First-principles data

[DFT (r2SCAN)] yttrium platinum germanide (YPt2Ge) in Pnma, #62: shear modulus = 52 GPa, elastic modulus = 139 GPa
[a fit to the RPA's screening (on r2SCAN's bands)] magnesium mercury fluoride (Mg2HgF6) in P-31m, #162: inverse range of the dielectric screening = 1.43 Å⁻¹
[r2SCAN, from the optical spectrum] lanthanum palladium germanide (La3Pd7Ge4) in Immm, #71: Drude plasma frequency = 2.57 eV
[DFT (r2SCAN)] BaPtGe in P213: ρ = 8.59 g/cm³, energy relative to competing phases = -177 meV per atom, cohesive energy Ec = 4.89 eV/atom, DOS(EF) = 0.21 per eV per atom
[r2SCAN+rVV10] intermetallic RhBi2 in P21/c, #14: transport spin polarisation Pt (negative for minority spin) = 0.00 %, root mean square Fermi velocity = 4.94 10⁵ m/s, lowest intraband plasma frequency over all polarization directions = 1.35 eV, resistivity–MFP product = 62.4 10⁻¹⁶ Ω m², ρλ along the best axis = 49.1 10⁻¹⁶ Ω m², ρ0λ along the worst transport axis = 122.8 10⁻¹⁶ Ω m²
[the Boltzmann equation for a metal (r2SCAN, scaled by Ziman's formula, with PBEsol's spin-orbit correction)] HfZrCN in R3m, #160: electrical resistivity due to phonon scattering at 77 K in the Ziman approximation, using r2SCAN with any correction for spin-orbit interaction = 0.94 micro-ohm cm
[r2SCAN+rVV10] lithium copper nitride (Li7Cu2N3) in R-3m, #166: magnetic moment per atom = 0.00 μB per atom
[DFT (r2SCAN)] intermetallic LaPt5 in P6/mmm, #191: incompressibility = 195 GPa
[hybrid DFT (HSE06)] scandium indium sulfide (Sc3InS6) in R3, #146: calculated minimum direct energy gap = 2.85 eV, ρ = 3.43 g/cm³, energy relative to competing phases = 49 meV per atom
[Boltzmann equation in r2SCAN] Zn3V2O8 in Cmce: relative coherence contribution to the lattice thermal conductivity at 300 K (BTE, r2SCAN) = 17.00 %, highest-to-lowest directional ratio of lattice thermal conductivity κl at 300 K obtained by solving the BTE with r2SCAN force constants = 1.26, lowest directional κL at 300 K (r2SCAN, phonon BTE) = 3.03 W m-1 K-1, mean relative spectral width of the phonon modes at 300 K from Boltzmann transport theory at the r²SCAN level = 3.90 %, isotropic average of the lattice thermal conductivity tensor at 300 K (Boltzmann transport, r2SCAN meta-GGA) = 3.30 W m-1 K-1
[r2SCAN, from the optical spectrum] Zr2CuGeSi3 in Cmcm, #63: Drude plasma frequency = 3.48 eV
[HSE06, on the structure from r2SCAN+U] Fe2P2O7 in P-1: ε∞ = 2.99
[DD-r2SCANH with spin-orbit coupling] KSbO3 in R-3, #148: difference between the lowest direct and fundamental band gaps (E_dir − Eg) in DD-r2SCANH = 0.18 eV
[DFT (r2SCAN)] niobium palladium silicide (NbPdSi) in Pnma, #62, (001) surface: surface energy σ = 2.37 J m⁻²
[r2SCAN+rVV10, from the Fermi surface] intermetallic HfCd in P4/nmm, #129: direction-averaged plasma frequency = 4.63 eV
[a model fitted to full electron-phonon transport (PBEsol, on bands fitted to HSE06's, with spin-orbit coupling)] HfS2 in P-3m1, carriers: holes (remark: not converged): maximum p-type power factor (direction-averaged, from a model fitted to full matrix elements) = 5.2 μW/(cm K²)
[DFT (r2SCAN)] Heusler Pd2MnSb in Fm-3m, #225: mean atomic volume = 16.7 Å³ per atom [expt.: volume = 16.57 Å³/atom (diffraction)]
[hybrid DFT (HSE06)] corundum-type Mg4Ta2O9 in P-3c1, #165: calculated minimum direct energy gap = 5.98 eV
[r2SCAN+U] silver zinc manganese oxide (Ag2ZnMnO4) in P2/m, #10, (11-1) surface: ionization potential (IP) = 5.36 eV
[r2SCAN+rVV10] lanthanum iron boride (La5Fe2B6) in R-3m, #166: mean atomic volume = 17.0 Å³ per atom
[strained cells' stresses (r2SCAN)] Cu2InAlSeS3 in P1, #1: longitudinal elastic modulus (AMSET input) = 113 GPa
[DFT (r2SCAN)] Ba3CaGa3 in P63/mmc, (21-30) surface: surface energy σ = 0.57 J m⁻²
[DFT (r2SCAN)] intermetallic Ti2Rh3 in I4/mmm, #139: E_form = -0.76 eV/atom
[G0W0 with the Wannier-Mott model (from r2SCAN)] pyrite-type ZnSe2 (remark: estimated for the indirect exciton, with the direct one at 2.02 eV, and with the binding by the Wannier-Mott model): calculated optical energy gap from BSE on top of G0W0 = 1.70 eV